Within GGA-PBE, intermetallic Pd5Sn3 (Pbam) is found to have a calculated band gap of 0.00 eV.

CoICl (Pna21) was studied in r²SCAN, where its calculated band gap equals 1.72 eV.

BOF (boron fluoride oxide) (Pca21) (start: r²SCAN) was studied in GW (G0W0@r²SCAN), where its calculated band gap equals 13.46 eV.

Within r²SCAN, intermetallic LaPdCd2 (Cmcm) is found to have a calculated band gap of 0.00 eV.

Within GGA-PBEsol, Li5GeN3 (Imm2) is found to have a calculated band gap of 1.79 eV.

Within r²SCAN, intermetallic Sc5Ir13Pt2 (P4/mmm) is found to have a calculated band gap of 0.00 eV.

DyPt2In (Fm-3m) was studied in GGA-PBE (remark: 4f levels left out), where its calculated band gap equals 0.00 eV.

Within r²SCANh, KLiZnCl4 (potassium lithium zinc chloride) (I222) is found to have a calculated band gap of 6.31 eV.

BaZnPH (P4/nmm) was studied in GW (G0W0@HSE06), where its calculated band gap equals 1.58 eV.

Co2V4O13 (C2/m) was studied in r²SCAN+U, where its calculated band gap equals 1.02 eV.

Within HSE06, Cu2WO4 (copper tungsten oxide) (Imm2) is found to have a calculated band gap of 1.58 eV. As measured, Cu2WO4 (P1) has a band gap of 1.97 eV (powder, diffuse reflectance).

Within an optimally tuned hybrid, LiPN2 (Pna21) is found to have a calculated band gap of 7.31 eV.

SrI2 (strontium diiodide) (Pnma) was studied in r²SCAN+rVV10, where its calculated band gap equals 4.20 eV.

Within r²SCAN, intermetallic Li3RuZn2 (P4/mmm) is found to have a calculated band gap of 0.00 eV.

Within HSE06, WO2I2 (tungsten(VI) dioxydiiodide) (Imm2) is found to have a calculated band gap of 0.57 eV.

Sr2FeTaO6 (strontium iron tantalum oxide) (P21/c) was studied in r²SCAN+U, where its calculated band gap equals 2.68 eV. As measured, Sr2FeTaO6 (alloy, Pnma) has a band gap of 2.08 eV (nanostructure, diffuse reflectance).